Task: estimate the HSE03 result for KCu4P3 (R-3m).
Answer: calculated electronic band gap 0.00 eV

Q: What does rVV10 give for AsS<sub>2</sub> (No. 5)?
A: The calculated electronic band gap is 1.44 eV.

Q: What does HSE12 give for Al<sub>4</sub>AsS<sub>3</sub> (No. 139)?
A: The calculated electronic band gap is 0.00 eV.

Q: What does PBEsol give for ZnCaGe<sub>2</sub> (No. 166)?
A: The calculated electronic band gap is 0.00 eV.

Q: What does sX-LDA give for CuCd (No. 187) (using the AuCu cell parameters)?
A: The calculated electronic band gap is 0.00 eV.

Task: estimate the BEEF-vdW result for V<sub>2</sub>Nb<sub>2</sub>Ta (No. 8).
Answer: calculated electronic band gap 0.00 eV

Task: estimate the HSE06 result for GaZn<sub>2</sub>AgSe<sub>4</sub> (No. 121) (uniaxial strain ε = +1.2% along [110]).
Answer: calculated electronic band gap 1.75 eV

Q: What does HSE06 give for CuMg<sub>2</sub> (No. 194)?
A: The calculated electronic band gap is 0.00 eV.
Measurements on CuMg2 (Fddd) find a band gap of 0 eV (metallic, no gap).

Task: estimate the SOGGA result for HfCdN<sub>2</sub> (No. 166).
Answer: calculated electronic band gap 0.51 eV

Task: estimate the HSE06+D3(BJ) result for MoVO<sub>5</sub> (No. 85).
Answer: calculated electronic band gap 2.50 eV
When it is measured, the band gap is 1.6 eV (photoacoustic spectroscopy).

Task: estimate the mBEEF result for IrMoTa<sub>2</sub> (No. 225) (using the Ta<sub>2</sub>NbIr cell parameters).
Answer: calculated electronic band gap 0.00 eV

Q: What does CAM-B3LYP give for ZnSnMg<sub>4</sub>O<sub>6</sub> (No. 12)?
A: The calculated electronic band gap is 4.81 eV.

Task: estimate the vdW-DF2 result for Ni<sub>2</sub>Rh<sub>3</sub>Hf<sub>3</sub>B (No. 189).
Answer: calculated electronic band gap 0.00 eV

Task: estimate the HSE06 result for InGa<sub>2</sub>Rh (No. 119).
Answer: calculated electronic band gap 0.00 eV

Task: estimate the HSE06 result for Ag2Ge4Sb5As (Cm).
Answer: calculated electronic band gap 0.00 eV

Q: What does HISS+SOC give for Cd<sub>4</sub>SSe<sub>2</sub>Te (No. 160)?
A: The calculated electronic band gap is 0.85 eV.

Task: estimate the HSE06 result for ScYN<sub>2</sub> (No. 65).
Answer: calculated electronic band gap 0.98 eV

Q: What does HSE06 give for Sc2CuPdAl2 (C2/m)?
A: The calculated electronic band gap is 0.00 eV.

Q: What does HSE06 give for SnMgAsP (No. 24)?
A: The calculated electronic band gap is 1.67 eV.

Task: estimate the DD-RSH-CAM result for Al2BP3 (I-4m2) (+6.75% shear strain between [110] and [001]).
Answer: calculated electronic band gap 1.31 eV

Q: What does optB86b-vdW give for PtIrSr<sub>2</sub>N<sub>2</sub> (No. 47)?
A: The calculated electronic band gap is 0.00 eV.

Q: What does HSE06 give for TaLuSe<sub>4</sub> (No. 13) (-3% axial strain along [010] at fixed cross-section)?
A: The calculated electronic band gap is 1.17 eV.

Q: What does HSE06 give for Zn<sub>2</sub>La<sub>2</sub>PSbO<sub>2</sub> (No. 99) (uniaxial strain ε = +1.5% along [100])?
A: The calculated electronic band gap is 0.72 eV.

Q: What does HSE06+D3 give for Mo<sub>2</sub>HfO<sub>8</sub> (No. 164) (biaxial ε<sub>∥</sub> = -1.2%, (0001) plane)?
A: The calculated electronic band gap is 4.86 eV.